Simulation summary

revPBE+D3 run on orthorhombic cadmium stannate finished: unit cell dimension a = 5.628 Å, b lattice parameter = 9.990 Å, c-axis lattice parameter = 3.217 Å; vs experiment: a = 5.546, b = 9.888, c = 3.193 Å (diffraction, on the paper's own axes)